Formula  Space group  Case  Theory  Remark  Calculated band-gap energy [eV]  experiment
Pd5Zn2Al  I4/mmm  (100) surface, 6.0 Å film  HSE06 hybrid DFT  -  0.00  -
RhS3Sb  P21/m  2D slab, 3L  HSE06+D3(BJ)  -  0.78  -
As4Co3RhS4  R3  -  HSE06 hybrid DFT  -  1.71  -
In3PAs2  Imm2  (100) surface, 4.3 Å film  DFT (PBEsol)  -  1.58  bulk In3PAs2 (alloy, F-43m): band gap 0.7 eV (0 K, transmission edge and photoluminescence)
CCr2Rh2  R-3m  (10-11) surface, thickness t = 4.7 Å  PBEsol+DMFT  -  0.00  -
Al2Co3Mo  P4/mmm  (110) surface, thickness t = 9.7 Å  rVV10  -  0.00  -
AgAl2Au2La  P-3m1  (10-10) surface, thickness t = 11.5 Å  HSE06 hybrid DFT  -  0.00  -
S8Sn2TaTi  P2/m  2D slab, 3L  rev-vdW-DF2  -  0.00  -
SrIrPdGa2  P4/nmm  (100) surface, 6.5 Å film  r2SCAN meta-GGA  -  0.00  -
Li3TaO4  C2/m  (010) surface, 4.6 Å film  HISS+SOC  -  3.18  bulk Li3TaO4 (alloy, Fm-3m): band gap 4.65 eV
Rb2CdCl2Br2  I4/mmm  -  HSE06 hybrid DFT  -  4.05  -
HgSe  Pmn21  (100) surface, 15.8 Å film  DFT (PBEsol)  doubtful: the gap is so narrow that the bands may be crossed or inverted  0.12  bulk HgSe (F-43m): band gap 0.0 eV (zero-gap material)
Al5Cu3Ni2  Cm  -  HISS  -  0.00  -
arsenopyrite-type AsFeSe  -  (010) surface, thickness t = 14.5 Å  HISS  -  0.31  bulk AsFeSe (arsenopyrite type, P21/c): band gap 0.6 eV (ceramic, thermal gap, from data at 600-900 K, resistivity versus temperature)
As2HgK2Na2  R-3m  (11-20) surface, thickness t = 10.6 Å  HSE03  -  1.01  -
Cs2MoOF5  I4mm  -  HSE06 hybrid DFT  -  3.36  -